First-principles data

With r2SCAN, we obtain for Sn$_6$Rh$_4$Ca in I$\bar{4}$2m, #121 a V/N of 21.2 A^3/atom.

With r2SCAN+rVV10, we obtain for LaZrBi3 in Pbcm a V/N of 30.3 A^3/atom.

Calculations on SnGa$_2$Ca in P4/mmm, #123 with r2SCAN yield a V/N of 22.2 A^3/atom.

With r2SCAN, we obtain for Nb4NiB in P4/mcc a V/N of 14.6 A^3/atom.

With r2SCAN, we obtain for PdYAs$_2$ in P4/nmm, #129 a V/N of 19.6 A^3/atom.

With r2SCAN+rVV10, we obtain for Ce$_4$B$_4$At$_5$ in C2/m, #12 a V/N of 32.0 A^3/atom.

Calculations on FeMn$_3$ in P4/mmm, #123 with r2SCAN yield a V/N of 13.1 A^3/atom.

Calculations on ZnCuCa in C2/m, #12 with r2SCAN yield a V/N of 19.4 A^3/atom.

Calculations on CeGaSe2 in P21/m with r2SCAN yield a V/N of 24.5 A^3/atom.

Calculations on TiTe$_5$ in Cmcm, #63 with r2SCAN+rVV10 yield a V/N of 31.9 A^3/atom.

With r2SCAN+U, we obtain for Cu$_3$NaF$_7$ in C2/c, #15 a V/N of 11.8 A^3/atom. In experiments on it, the volume is 12.06 Å³/atom (diffraction).

With r2SCAN+rVV10, we obtain for CuYLa$_2$Te$_5$ in Cmc2$_1$, #36 a V/N of 30.1 A^3/atom.

Calculations on W$_2$LaLiO$_8$ in P$\bar{1}$, #2 with r2SCAN yield a V/N of 13.4 A^3/atom.

With r2SCAN, we obtain for AlGa$_2$Ni$_9$ in P4/mmm, #123 a V/N of 11.0 A^3/atom.

With r2SCAN+rVV10, we obtain for Sn$_2$KCs$_2$Cl$_7$ in I4/mmm, #139 a V/N of 34.9 A^3/atom.

With r2SCAN+U, we obtain for GaInNiO$_4$ in Imma, #74 a V/N of 11.2 A^3/atom.

Calculations on Co$_4$CaGe$_6$ in I$\bar{4}$2m, #121 with r2SCAN yield a V/N of 15.0 A^3/atom.

Calculations on Ir$_5$NiCr$_6$ in Immm, #71 with r2SCAN yield a V/N of 13.3 A^3/atom.

Calculations on IrV$_2$N in R3m, #160 with r2SCAN yield a V/N of 11.2 A^3/atom.

Calculations on Ni$_3$LiCl$_8$ in C2/m, #12 with r2SCAN+U+rVV10 yield a V/N of 19.6 A^3/atom.

With r2SCAN+U, we obtain for Ba5Cr3O13 in P21 a V/N of 17.6 A^3/atom.

Calculations on CaAsP in Pm, #6 with r2SCAN yield a V/N of 21.8 A^3/atom.

Calculations on TlSr in Pm$\bar{3}$m, #221 with r2SCAN yield a V/N of 33.6 A^3/atom. In experiments on it, the volume is 32.58 Å³/atom (diffraction).

Calculations on RhZr$_3$C in Cmcm, #63 with r2SCAN yield a V/N of 17.4 A^3/atom.